How well do first-principles methods describe YbSi3 (I4/mmm)?

Lattice constant a: calculated: r2SCAN meta-GGA 7.143 Å | experiment: 7.166 Å (293 K, Guinier powder X-ray diffraction)
Lattice constant c: calculated: r2SCAN meta-GGA 10.67 Å | experiment: 10.658 Å (293 K, Guinier powder X-ray diffraction)
Volume: calculated: r2SCAN meta-GGA 17.01 Å³/atom | experiment: 17.10 Å³/atom (293 K, diffraction)